GeC in No. 160
functional: r2SCAN
calculated lowest direct bandgap: 3.542 eV

monoclinic LaNbO₄, (010) in-plane biaxial strain of +1%
functional: HSE06
calculated lowest direct bandgap: 5.395 eV
experimental value: unstrained LaNbO4 (monoclinic fergusonite, C2/c): band gap = 4.35 eV (powder, UV-vis diffuse reflectance)

InGaBP3 in P63mc, -2% biaxial strain in the (0001) plane
functional: r2SCAN+rVV10
remark: doubtful: the gap is so narrow that the bands may be crossed or inverted
calculated lowest direct bandgap: 0.252 eV

In₃Al₂Sb₅ in No. 44
functional: HSE06
calculated lowest direct bandgap: 1.010 eV